MACE-MPA-0 (machine-learned potential) gives WN (P6_3mc, #186) (biaxial ε∥ = +2%, (0001) plane) a cell volume per atom of 12.0 Å³/atom. Experiment gives unstrained WN (P-6m2) a volume of 10.23 Å³/atom (diffraction).
DFT-PBEsol gives GeSi2 (Cm, #8) a cell volume per atom of 20.8 Å³/atom.
DFT-PBE predicts that Mn2CoNiSb2 (R3m, #160) ((11-20) in-plane biaxial strain of +1.6%, no out-of-plane cell relaxation) has a maximum local spin moment of 3.562 Bohr magnetons, an elastic strain energy of 6.508 meV atom⁻¹ and an average of the two in-plane principal stresses (tension taken as positive) of 3.767 GPa.
DFT-PBEsol gives FeRhGe (P-62m, #189) a cell volume per atom of 13.7 Å³/atom.